DFT results

crystal	space group	system	measured	theory	remark	result
matlockite-type LaOCl	-	+4.5% biaxial strain in (100), no Poisson relaxation	-	PBEsol+D3(BJ)	-	electron band mass 1.34 m₀
InSb	Pmmn	-3% uniaxial strain along [010]	unstrained InSb (F-43m): volume 33.85 Å³/atom (diffraction)	PET-OMAD-S (machine-learned potential)	doubtful	average volume per atom 27 Å3/atom
AgO$_{4}$I	I-42m	-	-	MACE-MPA-0+D3(BJ) (machine-learned potential)	-	lowest ω$_{opt}$(Γ) (< 0 if imaginary) 59.81 cm⁻¹
Hf$_{2}$NbMoN$_{4}$	P-6m2	-0.5% (0001) biaxial strain	-	DFT-PBEsol	-	computed energy gap 0.0 eV